With DFT (LDA), we obtain for orthorhombic FeCoPtNi (Pmmm) (-1% uniaxial strain along [010]) a total magnetic moment per atom of 1.33 μB/atom. Experiment gives unstrained Fe0.25Co0.25Ni0.25Pt0.25 (alloy, Fm-3m) a saturation moment per atom of 1.464 μB (magnetization isotherm at 50 K).